GeSe2 (I-42d), I substituting for Se, 1 in 32 | DFT-HSE06 | lattice parameter along the a axis: 6.054 Å | lattice constant c: 9.623 Å | mean dopant–neighbour distance over the 2 closest atoms: 2.692 Å | volume change per atom: 2.466 %
Ti$_2$ZrTe$_6$ (P$\bar{3}$1m, trigonal) | r2SCAN+rVV10 | lattice parameter along the a axis: 6.702 Å | lattice constant c: 6.630 Å | ρ: 6.133 g cm⁻³ | average nearest-neighbor distance: 2.798 Å | avg. distance from Ti to its 6 NNs: 2.788 Å
Mg$_2$CaPAs (P3m1, trigonal) | DFT-r2SCAN | lattice parameter along the a axis: 4.287 Å | lattice constant c: 7.037 Å
In$_2$AsSb (Pm, monoclinic) | DFT-r2SCAN | lattice parameter along the a axis: 6.332 Å | lattice constant b: 4.477 Å | lattice constant c: 13.44 Å
Pd$_{12}$ZrSc$_3$ (P4/mmm, tetragonal) | DFT-r2SCAN | lattice parameter along the a axis: 3.981 Å | lattice constant c: 15.91 Å
Zr2AlSi2 (C2/c) | DFT-r2SCAN | lattice parameter along the a axis: 9.285 Å | lattice constant b: 5.233 Å | lattice constant c: 7.250 Å | ρ: 5.189 g cm⁻³ | average nearest-neighbor distance: 2.584 Å | cell angle beta (conventional cell): 105.2 °
USb2 (P4/nmm), P substituting for Sb (5-fold site), 1 in 16 | DFT-PBEsol | lattice parameter along the a axis: 4.232 Å | lattice constant c: 8.445 Å | mean dopant–neighbour distance over the 5 closest atoms: 2.999 Å | volume change per atom: -1.798 %
CoPt2Ni2Si4 (P3m1) | DFT-r2SCAN | lattice parameter along the a axis: 3.887 Å | lattice constant c: 9.472 Å | ρ: 9.092 g cm⁻³ | average nearest-neighbor distance: 2.285 Å | separation of the closest pair of atoms: 2.174 Å
Al$_5$P$_2$As$_2$Sb (R3m, rhombohedral), Si replacing P (site 1 of 2), 1 in 8 | DFT-r2SCAN | lattice parameter along the a axis: 4.015 Å | lattice constant c: 49.87 Å | mean dopant–neighbour distance over the 4 closest atoms: 2.408 Å | volume change per atom: 0.404 %
InK$_2$CsCl$_6$ (R3, rhombohedral) | DFT-HSE06 | lattice parameter along the a axis: 7.744 Å | lattice constant c: 20.38 Å
tetragonal CsO2 (I4/mmm) | DFT-r2SCAN | lattice parameter along the a axis: 4.371 Å | lattice constant c: 7.251 Å; vs expt.: a = 4.469, c = 7.324 Å (295 K, synchrotron X-ray powder diffraction)
Sn$_3$Cu$_{10}$ (P6$_3$/m, hexagonal), Ag replacing Cu (site 2 of 4), 1 in 20 | DFT-r2SCAN | lattice parameter along the a axis: 7.327 Å | lattice constant c: 7.894 Å | mean dopant–neighbour distance over the 11 closest atoms: 2.713 Å | volume change per atom: 1.887 %